First-principles data

Task: estimate the PBEsol result for Cu2InScO4 (copper indium scandium oxide) in R-3m, rhombohedral.
Answer: density 5.545 g/cm³, mean distance to the nearest neighbour 1.900 Å, lattice constant a 3.256 Å, lattice constant c 34.33 Å and mean distance from the Sc site to its 6 nearest neighbours 2.125 Å

Task: estimate the HSE06 result for AlBP2 in R3m, rhombohedral (under uniaxial strain of +2% in the [11-20] direction).
Answer: theoretical smallest direct gap 2.142 eV

Q: What does GFN1-xTB (tight binding) give for zinc-blende Si0.5Ge0.5 in F-43m, cubic?
A: The electron effective mass is 0.30 electron masses.

Q: What does PBEsol give for BAl2P2As in I-4m2, tetragonal?
A: The bulk modulus is 97 GPa.

Q: What does LDA give for ordered SrTe0.25S0.75 in Pm-3m, cubic?
A: The formation energy is -2.1 eV per atom.

Task: estimate the PET-OMAD-S (machine-learned potential) result for ordered Cd0.5Hg0.5S in Cm, monoclinic.
Answer: transverse speed of sound in a polycrystal 1.545 km/s and elastic Debye temperature 177.7 K

Q: What does HSE06@PBE give for La2O2Se in P-3m1 (+2.25% uniaxial strain along [0001], other dimensions held)?
A: The theoretical smallest direct gap is 3.789 eV.

Q: What does PBEsol give for Ba2BeN2 (barium beryllium nitride) in I4/mmm, tetragonal (remark: doubtful)?
A: The hole mass (harmonic mean over directions) is 0.852 m_e.

Task: estimate the vdW-DF-cx result for Heusler LuNi2Sn in Fm-3m, cubic.
Answer: density of states within about 0.2 eV of the Fermi level 0.654 states/eV per atom and mean Fermi velocity 3.903 10⁵ m/s

Q: What does HSE06@PBE give for KBrF4 in I4/mcm?
A: The theoretical band gap is 5.0 eV.

Task: estimate the PET-OMAD-S (machine-learned potential) result for chalcopyrite zinc tin diarsenide.
Answer: volume 25 Å³ per atom
When it is measured, the volume is 25.04 Å³/atom (diffraction).

Q: What does PET-OMat-S (machine-learned potential) give for marcasite ferrous disulfide?
A: The mean lattice thermal conductivity at 300 K is 60.58 W/(m K) and the mean lattice thermal conductivity at 300 K with a single isotope of each element is 65.66 W/(m K).
Experimentally, FeS2 (Pa-3) has a thermal conductivity of 38 W/(m K) (273 K).